First-principles data

Experiment gives NaSbSe2 (Fm-3m) a band gap of 1.3 eV (298 K, approximate).
Q: What does r²SCAN+rVV10 give for NaSbSe2 [R-3m, #166]?
A: The computed energy gap is 0.91 eV.

Task: estimate the r²SCAN result for CdRh2Fe [P4/mmm, #123].
Answer: computed energy gap 0.00 eV

Q: What does r²SCAN+rVV10 give for AlNbB4 [P6/mmm, #191]?
A: The computed energy gap is 0.00 eV.

Q: What does DD-RSH-CAM with spin-orbit coupling give for Rb2TiW3O12 [R-3m]?
A: The computed energy gap is 4.60 eV.

Q: What does HSE give for Al2BeTe4 [I-4, #82]?
A: The computed energy gap is 2.45 eV.

Q: What does HSE give for MgSr2N2 [I4/mmm, #139]?
A: The computed energy gap is 0.31 eV.

Task: estimate the HSE result for Th2Se5 [Pbcn, #60].
Answer: computed energy gap 1.36 eV

Task: estimate the HSE result for ScCuSe2 [P3m1, #156].
Answer: computed energy gap 1.57 eV

Task: estimate the HSE result for CdSr2O3 [C2/c, #15].
Answer: computed energy gap 3.15 eV

When LiCu3TiTe4 (P-43m) is measured, the band gap is 1.34 eV (powder, diffuse reflectance).
Q: What does HSE give for LiCu3TiTe4 [P-43m]?
A: The computed energy gap is 1.74 eV.

Task: estimate the an optimally tuned hybrid with spin-orbit coupling result for Al2InAs3 [Cc, #9].
Answer: computed energy gap 2.07 eV

Task: estimate the HSE result for Mg4Cd2N [I41/amd].
Answer: computed energy gap 0.00 eV

Q: What does r²SCAN give for RbW31 [Fm-3m] (no spin)?
A: The computed energy gap is 0.00 eV.

Task: estimate the HSE result for Ta7LaO19 [P-6c2, #188].
Answer: computed energy gap 4.72 eV

Task: estimate the DD-r²SCANH with spin-orbit coupling result for PbLiI3 [P2_1/m, #11].
Answer: computed energy gap 3.20 eV

Q: What does HSE give for wolframite-type MnMoO4 [P2/c]?
A: The computed energy gap is 2.25 eV.